PBEsol+D3(BJ) predicts that KBaP in F4̄3m has a Hill shear modulus of 12.48 GPa, a Hill Young's modulus EH of 32.74 GPa, a second-order elastic constant C11 of 52.37 GPa, a second-order elastic constant C12 of 17.35 GPa and a second-order elastic constant C44 of 9.92 GPa.
r²SCAN gives GaAlAsSb in Pmc2₁ (ε_biax = +1% in the (100) plane) a volume of 26.3 Å3/atom.
DD-PBE0 predicts that triclinic BiTaO₄ has a calculated energy band gap of 4.31 eV. In experiments on it, the band gap is 3.06 eV (powder, UV-vis diffuse reflectance).
SevenNet-l3i5 (machine-learned potential) predicts that Sn₂GeC₉ in P3m1 has a second-order elastic constant C11 of 512.6 GPa, a second-order elastic constant C12 of 194.8 GPa, a second-order elastic constant C13 of 9.91 GPa, a second-order elastic constant C33 of 67.88 GPa and a second-order elastic constant C44 of -8.66 GPa.
GGA-PBEsol gives BaCu₂P₂ in I4/mmm a volume of 18.4 Å3/atom.
optPBE-vdW predicts that W₆PtAl in Pm3̄ (at the lattice parameters of Nb₆PtAl) has a density of states N(E) averaged over approximately EF ± 0.2 eV of 0.523 states/eV per atom.
GGA-PBEsol gives NaLa₂TaS₃O₃ in Pc a volume of 19.1 Å3/atom.
GGA-PBEsol gives ordered In₀.₅Al₀.₅N in R3̄m (ε_biax = +1.2% in the (0001) plane) (remark: doubtful) a directionally averaged lattice thermal conductivity κL at 300 K of 9.889 W/m·K, a κL perpendicular to c at 300 K of 9.475 W/m·K, a κph ∥ c at 300 K of 10.72 W/m·K and an isotropic average of the lattice thermal conductivity tensor at 300 K in the absence of isotopic disorder of 9.897 W/m·K.